DFT results

Q: What does DFT-r2SCAN give for calcite (calcium carbonate) (under 20 GPa)?
A: The ΔV/V is -16.42 %.

Q: What does PET-OMAD-S (machine-learned potential) give for KCuTe (space group P4/nmm)?
A: The lowest zone-center optical phonon frequency (negative if imaginary) is -27.21 cm⁻¹.

Task: estimate the PET-OMAD-S (machine-learned potential) result for L12 AlCu3 (space group Pm-3m).
Answer: transverse acoustic velocity v_T in polycrystalline form 2.604 km s⁻¹ and θ_D from elastic constants 380.4 K

Task: estimate the PET-OMAD-S (machine-learned potential) result for rock-salt potassium hydride.
Answer: ν (Hill average) 0.195, longitudinal sound velocity v_l (polycrystalline) 4.338 km s⁻¹, transverse acoustic velocity v_T in polycrystalline form 2.670 km s⁻¹ and θ_D from elastic constants 312.9 K

Task: estimate the DFT-r2SCAN result for anti-CdI2-type dititanium oxide.
Answer: resistivity ρ at 300 K 20 micro-ohm cm

Task: estimate the PET-OMAD-S (machine-learned potential) result for chalcopyrite AGSe.
Answer: compression modulus 57 GPa
In experiments on AgGaSe2 (I-42d), the bulk modulus is 65 GPa (chalcopyrite).

Task: estimate the DFT (LDA) result for MgAgSn (space group F-43m).
Answer: lowest zone-center optical phonon frequency (negative if imaginary) 146.2 cm⁻¹

Q: What does DFT-r2SCAN give for Ru (ruthenium metal) (under 6 GPa)?
A: The atomic volume is 13 Å³/atom.
As measured, Ru (P63/mmc) at ambient pressure has a volume of 13.57 Å³/atom (diffraction).

Task: estimate the DFT-r2SCAN result for ordered Si0.5Ge0.5 (space group P-6m2).
Answer: formation energy from the elements 0.0 eV/atom

Task: estimate the DFT-PBEsol result for zinc-blende AlP (space group F-43m) (+3% biaxial strain in the (001) plane).
Answer: hole conductivity effective mass (directional harmonic mean) 0.326 m₀, ΔE vs. the undeformed cell 13.56 meV per atom and mean in-plane stress σ_∥ (positive = tensile) 3.440 GPa

Q: What does PET-OMAD-S (machine-learned potential) give for In2Si2O7 (space group C2/m)?
A: The atomic volume is 12 Å³/atom.
As measured, In2Si2O7 (C2/m) has a volume of 11.89 Å³/atom (300 K, diffraction).

Q: What does DFT-PBEsol give for GaBAs2 (space group P-4m2) (-1.2% [110] uniaxial strain)?
A: The compression modulus is 98 GPa.

Task: estimate the PET-MAD-S 1.6 (machine-learned potential) result for KZnSb (space group P-6m2).
Answer: atomic volume 31 Å³/atom
As measured, KZnSb (P63/mmc) has a volume of 31.24 Å³/atom (diffraction).

Q: What does MACE-MPA-0 (machine-learned potential) give for Ni3SnIn2 (space group P-6m2) (remark: without LO-TO splitting)?
A: The highest optical phonon frequency at Γ is 217 cm⁻¹.

Task: estimate the DFT-r2SCAN result for WC-type NbN (space group P-6m2) (-2% uniaxial strain along [11-20]).
Answer: average DOS within approximately ±0.2 eV of the Fermi level 0.079 states/eV per atom, ΔE vs. the undeformed cell 7.437 meV per atom and stress along the uniaxial loading direction (positive for tension) -11.25 GPa

Q: What does DFT-PBE give for δ-titanium dihydride (space group Fm-3m)?
A: The average DOS within approximately ±0.2 eV of the Fermi level is 0.587 states/eV per atom and the mean Fermi speed is 1.920 10⁵ m/s.